Simulation summary

SevenNet-0 (machine-learned potential) predicts that LaScY2O6 (space group R3) has a formation enthalpy of -3.5 eV/atom.

LDA gives C49-titanium disilicide (remark: doubtful: it includes the strain energy of another functional's geometry) a formation enthalpy of -0.7 eV/atom. In experiments on TiSi2 (Fddd), the formation enthalpy is -170.9 kJ/mol (powder, high-temperature calorimetry).

r2SCAN gives cesium trichlorocobaltate(II) (space group P6_3/mmc) a formation enthalpy of -1.6 eV/atom.

PET-OMAD-S+D3(BJ) (machine-learned potential) predicts that CdZnSSe (space group R3m) has a formation enthalpy of -0.6 eV/atom.

PBE gives In3Ga3Sb5P (space group P31m) (remark: doubtful: it includes the strain energy of another functional's geometry) a formation enthalpy of -0.1 eV/atom.

TPSS gives alpha-quartz germanium(IV) oxide (remark: doubtful: it includes the strain energy of another functional's geometry) a formation enthalpy of -1.6 eV/atom. Experimentally, GeO2 (P3121) has a formation enthalpy of -131.7 kcal/mol (quartz type).

vdW-DF2 gives TaVNb2O10 (space group Pm) (remark: doubtful: it relaxed to a cell whose proportions differ from the given one's by over 8%) a formation enthalpy of -2.9 eV/atom.

r2SCAN+rVV10 gives Bi3SbS2TeSe3 (space group Cm) a formation enthalpy of -0.4 eV/atom.